DFT results

LuInF<sub>4</sub> (C2/c, No. 15) | PET-MAD-S 1.6 (machine-learned potential) | E<sub>form</sub> -3.51 eV atom⁻¹
InAlGaAs<sub>2</sub>Sb (Cm, No. 8) | r²SCAN | E<sub>form</sub> -0.34 eV atom⁻¹
Rb2SrCdAs2 (P-4m2) | PBEsol (remark: without LO-TO splitting) | highest optical phonon frequency at Γ 193 cm-1
BaNiRhP<sub>2</sub> (I-4m2, No. 119) | WC | DOS within ~0.2 eV of E<sub>F</sub> 0.839 states/eV per atom
Zn3Cd2S2Te3 (Cm) | Stillinger-Weber (force field) | V/N 26.7 A^3/atom
CuInGa<sub>4</sub>Te<sub>8</sub> (P-42m, No. 111) | PBEsol (remark: doubtful: the gap is so narrow that the bands may be inverted) | electron effective mass 0.07 m0
ordered Cs<sub>1.5</sub>Rb<sub>0.5</sub>PdTe<sub>0.5</sub>Se<sub>1.5</sub> (P1, No. 1) | r²SCAN | E<sub>form</sub> -1.03 eV atom⁻¹
Pb<sub>3</sub>MgGeTe<sub>5</sub> (R3m, No. 160) | PBEsol | lowest zone-center optical phonon frequency (negative if imaginary) 34.25 cm-1
MnP-type NiSi (Pnma) | HSE06 | DOS within ~0.2 eV of E<sub>F</sub> 0.189 states/eV per atom
RbScO<sub>2</sub> (P6<sub>3</sub>/mmc, No. 194), uniaxial strain ∥ [1-100]: +1% | PBEsol | computed VBM–CBM gap 3.40 eV
TiWS<sub>2</sub>Te<sub>2</sub> (P3m1, No. 156) | r2SCAN+D3(BJ) | D<sub>calc</sub> 6.843 g/cc | mean nearest-neighbour (NN) spacing 2.527 angstrom | a 3.432 angstrom | c-axis lattice parameter 13.11 angstrom | average of the 6 shortest interatomic distances from the W site 2.584 angstrom
Ca<sub>3</sub>NP (P6<sub>3</sub>/mmc, No. 194) | r²SCAN | V/N 21.2 A^3/atom; vs measured: Ca3NP (Pm-3m): volume = 21.16 Å³/atom (diffraction)